First-principles data

## titanium molybdenum cobalt silicide (TiMoCo2Si2) (No. 11)
PBEsol results
atomic volume: 12.5 Å^3/atom

## Sc3InN4 (R-3m), at 20 GPa
PBEsol results
atomic volume: 10.6 Å^3/atom

## Si1 Te1 Zr1 (No. 129)
PBE+D3(BJ) results
atomic volume: 20.7 Å^3/atom
experiment: volume = 21.58 Å³/atom (diffraction)

## C2 Hf1 N2 Nb2 Ti1 (No. 156), +1% uniaxial strain along [11-20]
LDA results
atomic volume: 10.6 Å^3/atom

## NiAg3In8 intermetallic (No. 5), -0.5% uniaxial strain along [001]
PBEsol results
atomic volume: 20.7 Å^3/atom

## In2SbCl (Pmn21), -2% uniaxial strain along [010]
PET-OMat-S (machine-learned potential) results
atomic volume: 31.0 Å^3/atom

## Bi2Se3 (Pnma), at 6 GPa
GFN1-xTB (tight binding) results
atomic volume: 23.4 Å^3/atom
experiment: Bi2Se3 (Pnma) at ambient pressure: volume = 28.11 Å³/atom (diffraction)

## TiCu (P-6m2)
LDA results
atomic volume: 13.2 Å^3/atom
experiment: TiCu (P4/mmm): volume = 14.08 Å³/atom (diffraction)

## Hg2 Se1 Te1 (No. 160), at 3 GPa
PBEsol results
atomic volume: 30.0 Å^3/atom

## CrTi2VC4 (C2/m), -1.6% biaxial strain in the (100) plane
r2SCAN results
atomic volume: 9.1 Å^3/atom

## InBi (Fm-3m)
CHGNet 0.3.0 (machine-learned potential) results
atomic volume: 32.9 Å^3/atom
experiment: InBi (P4/nmm): volume = 29.88 Å³/atom (diffraction)

## 2H-GaCuO2 (P63/mmc), at 3 GPa
PBE results
atomic volume: 11.2 Å^3/atom
experiment: GaCuO2 (R-3m) at ambient pressure: volume = 11.32 Å³/atom (diffraction)